Simulation summary

formula	symmetry	method	remark	formation enthalpy [eV per atom]	experiment
H₄PbAsCl₃	R3	DFT (r2SCAN)	-	-0.5	-
Mo₃MnSn₂C₂	P3m1	DFT (r2SCAN)	-	0.0	-
Ta3Ru2CN4	P3m1	hybrid DFT (HSE06)	-	-0.3	-
HfVSi	P4/nmm	SevenNet-0 (machine-learned potential)	-	-0.7	-
MgHF	I4₁md	PET-MAD-S 1.6 (machine-learned potential)	-	-2.0	-
CaSiSe₃	Pm3̄m	RPA@r²SCAN	-	-0.6	-
RuPd₂Si₄	R3̄m	MACE-MPA-0 (machine-learned potential)	-	-0.3	-
Y₂Pt₁₀Al₃Ga	Amm2	PET-OMat-S (machine-learned potential)	-	-1.0	-
Hf₂Zn₃Al₃	Pmmm	DFT (r2SCAN)	-	-0.4	Hf2Zn3Al3 (alloy, Pm-3m): formation enthalpy -360.8 kJ/mol (300 K, direct drop calorimetry)
YLuN₂	P3̄m1	MS2	doubtful: it includes the strain energy of another functional's geometry	-1.8	-
Mn₂Cr₃AlS₈	R3̄m	rMS-RPBEl	doubtful: it includes the strain energy of another functional's geometry	-0.9	-
TiPtRu2	P21/m	r²SCAN+rVV10	-	-0.5	-
TiZr2C2	Immm	DFT (PBEsol)	-	-0.7	-
Bi₃SbSe₂Te₄	Pm	DFT (LDA)	doubtful: it includes the strain energy of another functional's geometry	-0.2	-
Al4CO4	Cmc21	TPSS	-	-2.4	formation enthalpy -2303 kJ/mol (powder, 298.15 K, vapour pressure measurements)
Ni2AgCuSn4	P-3m1	DFT (r2SCAN)	-	-0.1	-
SrCu₂GeO₄	P3₂21	hybrid DFT (HSE06)	doubtful: it includes the strain energy of another functional's geometry	-1.6	-
Y₂Ag₂HfZrS₈	C2/m	SCAN	doubtful: it includes the strain energy of another functional's geometry	-1.7	-
YFeI	P-3m1	PET-OMat-S (machine-learned potential)	doubtful: it includes the strain energy of another functional's geometry	-0.8	-
Zn3STe2	P1	PET-OMat-S (machine-learned potential)	-	-0.4	-
Ag₂MgI₄	Cmmm	DFT (PBEsol)	-	-0.7	-
AgAu3In	C2/c	hybrid DFT (HSE06)	-	-0.1	-
CoPt₃	I4/mmm	MS-PBEl	doubtful: it includes the strain energy of another functional's geometry	-0.1	-
Sn₄Pb₂S₃Te₃	P3m1	mBEEF	doubtful: it includes the strain energy of another functional's geometry	-0.3	-